InGaSe2, sheet; PBE+D3(BJ); softest optical mode frequency at q = 0 (negative if unstable): 43.39 cm⁻¹
Ba₂LaAg₅S₆ (space group C2/m); DFT-PBEsol; length of lattice vector a: 13.78 Å; lattice parameter b: 4.224 Å; unit cell dimension c: 11.03 Å; crystal density: 5.939 g/cm^3; nearest-neighbor distance averaged over all atoms: 2.606 Å; interaxial angle β in the conventional cell: 93.87 degrees [experiment: a = 13.909, b = 4.229, c = 11.213 Å (single crystal, 115 K, single-crystal X-ray diffraction, on the paper's own axes)]
tetragonal LiInO₂, -3.6% (001) biaxial strain, out-of-plane dimension fixed; PET-MAD-S 1.6 (machine-learned potential); softest optical mode frequency at q = 0 (negative if unstable): 115.8 cm⁻¹
ordered Hf₀.₅Ti₀.₅S₀.₅Se₁.₅ (space group P3m1), with the lattice vectors of HfZrSSe₃; PBE+D3(BJ); elastic modulus C44: 10.54 GPa; ν_VRH: 0.166
MnFeF₄ (space group Cmmm); MACE-MPA-0 (machine-learned potential); softest optical mode frequency at q = 0 (negative if unstable): 87.48 cm⁻¹
NaPb₅ (space group P4̄2₁m), with the lattice vectors of NaSn₅; PBEsol+D3(BJ); electronic density of states near the Fermi level (within about 0.4 eV): 0.474 states/eV per atom
RbNaPb2Cl6 (space group P4/mmm); DFT (LDA); calculated E_g: 1.39 eV
Fe₃CoPt₄Ni₄ (space group Pmm2); EAM (force field); atomic volume: 12.0 Å³/atom
face-centered cubic Ru; DFT-PBEsol; electronic density of states near the Fermi level (within about 0.2 eV): 1.102 states/eV per atom; ⟨v_F⟩: 6.667 10⁵ m/s
TiMoMn₂ (space group Fm3̄m); DFT-PBE; softest optical mode frequency at q = 0 (negative if unstable): 222.8 cm⁻¹
w-BN, (0001) in-plane biaxial strain of +1.5%; GFN1-xTB (tight binding); softest optical mode frequency at q = 0 (negative if unstable): 452.6 cm⁻¹
FeMo₂ (space group P3̄m1), ordering with P3̄m1 symmetry, 50% of pairs unlike; DFT-PBE; calculated E_g: 0.00 eV
Nb₄VN₅ (space group P6̄m2), +2% (0001) biaxial strain, out-of-plane dimension fixed; DFT-PBEsol; calculated E_g: 0.00 eV
ordered Cd₀.₅Mg₀.₅BrI (space group Pmm2); PBE+D3(BJ); calculated E_g: 2.27 eV
La₂HgGeO₆ (space group P4/mmm); MACE-MPA-0 (machine-learned potential); ΔH_f: -2.06 eV/atom
GaY₂BSb₄ (space group Pm); DFT-PBEsol; calculated E_g: 0.00 eV
Cu₂CdSnO₄ (space group C2/m), (100) in-plane biaxial strain of -1.2%; SevenNet-0+D3(BJ) (machine-learned potential); E(ε) − E(0): 1.949 meV/atom; avg. in-plane stress (+ = tension): -1.853 GPa
BaHfSi₃O₉ (space group P6̄c2), (0001) in-plane biaxial strain of +1.6%; HSE06@PBE; calculated E_g: 6.28 eV
ordered WSe₁.₅Te₀.₅, nanosheet, uniaxial strain of -3% in the sheet plane, transverse to the shortest primitive vector; Stillinger-Weber (force field); E(ε) − E(0): 10.56 meV/atom; uniaxial stress as force per unit width (positive for tension): -3.502 N/m
CsCl-type AuCd; DFT-PBEsol (remark: doubtful); crystal density: 14.06 g/cm^3 [experiment: AuCd (trigonal, P31m): density = 14.02 g/cm³ (298 K, X-ray density, X-ray diffraction)]
NaLi₂F₃ (space group I4/mmm), uniaxially strained by +1% along [001]; DFT-PBE; average strain perpendicular to the loading direction: -0.250 %
La2YLuO6 (space group Pm), +1.6% biaxial strain in the (100) plane; PET-OMat-S (machine-learned potential); atomic volume: 15.1 Å³/atom
CsCl-type ScCu; DFT-PBEsol; atomic volume: 16.6 Å³/atom [experiment: volume = 17.26 Å³/atom (diffraction)]
Ag₃Sb (space group Pmmn), (010) in-plane biaxial strain of +1%; CHGNet 0.3.0 (machine-learned potential); atomic volume: 20.0 Å³/atom [experiment: unstrained Ag3Sb (Pmmn): volume = 19.03 Å³/atom (diffraction)]